compound	symmetry	system	theory	remark	result	experimental value
V	Pm-3n	-	r2SCAN+D3(BJ)-ATM	-	volume 13.4 Å³ per atom	V (Im-3m): volume 13.86 Å³/atom (diffraction)
orthorhombic Sr₂HfPt₄Ge₃	C222	Au_Pt center (site 1 of 3), substitution level 1/12	LDA	doubtful: it includes the strain energy of another functional's geometry	substitutional energy 0.72 eV	-
tetragonal Hf₂MnFeIr₂Al₂	P4̄m2	Zn_Mn center, substitution level 1/4	GAM	-	mean density of states in a window of roughly ±0.4 eV centred on E_F 0.850 states/eV per atom; electron spin polarization in an energy window around E_F -32.11 %; cell spin magnetic moment 16.56 μ_B; largest atomic spin magnetic moment 3.769 μ_B	-
monoclinic strontium stannate	P2₁/m	-	r2SCAN	-	unit-cell edge length a 6.242 angstrom; b lattice parameter 4.104 angstrom; lattice parameter c 6.821 angstrom	-
orthorhombic CrRh	Cmmm	-	r2SCAN	doubtful	closest atom–atom distance 2.163 angstrom	-
triclinic C₇NH₃Se	P1	-	rVV10	doubtful	effective mass of electrons 0.47 m₀	-
trigonal Ba₃SrMg₈	P3m1	-	rev-vdW-DF2	-	mean density of states in a window of roughly ±0.4 eV centred on E_F 0.728 states/eV per atom	-
tetragonal Sc₂Cu₂In	P4/mbm	(100) slab, 10.7-Å-thick slab	LDA	-	E_vac − E_F 3.68 eV	-
tetragonal FeCo₃Ga₂	P4/mmm	(110) slab, 8.0-Å-thick slab	HSE06	doubtful: it includes the strain energy of another functional's geometry	surface energy per unit area 1.41 J/m²	-
gamma-titanium aluminide	P4/mmm	Mg_Al center, 6.25% Mg substitution	HSE12s	-	mean density of states in a window of roughly ±0.4 eV centred on E_F 0.621 states/eV per atom	-
Fr2Tl3I5	C2/m	(010) surface, 7.6 Å film	HSE06	-	avg. NN distance r_NN 3.436 angstrom; film thickness measured between the outermost atomic centers 5.727 angstrom; closest atom–atom distance 3.205 angstrom	-
PdCuIn4	I422	neutral Pd vacancy, 24-atom cell	r2SCAN	-	mean radial displacement of the defect's first coordination shell (positive outward) -0.062 angstrom; maximum atomic displacement in the host lattice 0.067 angstrom	-
Hf2CN4	P-3m1	(11-20) surface, 3.5 Å film	HSE06	-	avg. NN distance r_NN 1.658 angstrom; film thickness measured between the outermost atomic centers 2.010 angstrom; closest atom–atom distance 1.229 angstrom	-
trigonal HfTaS₂Se₂	P3m1	-	optB88-vdW	-	mean density of states in a window of roughly ±0.4 eV centred on E_F 0.357 states/eV per atom	-
trigonal HfSn₂Se₆	P3̄m1	neutral V_Se center (site 3 of 3), 36-atom simulation cell, with respect to the elemental phases	PET-OMat-S+D3(BJ) (machine-learned potential)	-	ΔE_f 1.45 eV	-
tetragonal iron disilicide	P4/mmm	-	HSE06	-	calculated bandgap 0.00 eV	FeSi2 (beta (orthorhombic), Cmce): band gap 0.81 eV (single crystal, 4 K, optical transmission)
hexagonal Ta₃VN₄	P6̄m2	neutral Vac_Ta center (site 2 of 2), cell size N_atoms = 32	HSE06	doubtful	cell spin magnetic moment 1 μ_B	-
tetragonal Cd₂OSe	I4̄2d	(110) slab, 5.9-Å-thick slab	SevenNet-0+D3(BJ) (machine-learned potential)	-	surface energy per unit area 0.59 J/m²	-
rhombohedral SrLa₂ZrO₆	R3	-	PBEsol	-	orientationally averaged effective hole mass (harmonic average) 2.088 m₀; arithmetic mean of the Voigt and Reuss shear moduli 47.27 GPa; Young's modulus (Voigt–Reuss–Hill average) 124.1 GPa; C11 223.4 GPa; C12 121.7 GPa; C13 67.43 GPa	-
monoclinic Ga₂TeS	P2/m	-	rev-vdW-DF2	doubtful: the gap is so narrow that the bands may be inverted	orientationally averaged effective hole mass (harmonic average) 0.154 m₀	-
stannite copper cadmium tin selenide	I4̄2m	P_Cu center, 25% P substitution	r2SCAN	-	unit-cell edge length a 5.789 angstrom; lattice parameter c 12.23 angstrom; mean dopant-site bond length (CN = 4) 2.632 angstrom; atomic volume change ΔΩ/Ω_0 3.642 %	-
SrAlGaS4	I222	-	PET-OMat-S (machine-learned potential)	-	bulk elastic modulus 36 GPa	-
tetragonal BaCaAu₂	P4/mmm	Zr_Ca center, substitution level 1/8	r2SCAN	-	unit-cell edge length a 3.794 angstrom; lattice parameter c 7.544 angstrom; mean dopant-site bond length (CN = 8) 2.895 angstrom; atomic volume change ΔΩ/Ω_0 -0.860 %	-
SnGeSi5C3	Cm	-	PET-MAD-S 1.6 (machine-learned potential)	-	arithmetic mean of the Voigt and Reuss shear moduli 82.62 GPa; Young's modulus (Voigt–Reuss–Hill average) 204.1 GPa; maximum zone-centre phonon frequency ω_max of the modelled cell 823.1 cm⁻¹; alloy formation enthalpy from the Cm parent compounds SnGeSi₈ and SnGeC₈ -142.3 meV/atom; VRH Poisson's ratio 0.235; longitudinal sound velocity v_l (polycrystalline) 7.653 km s⁻¹	-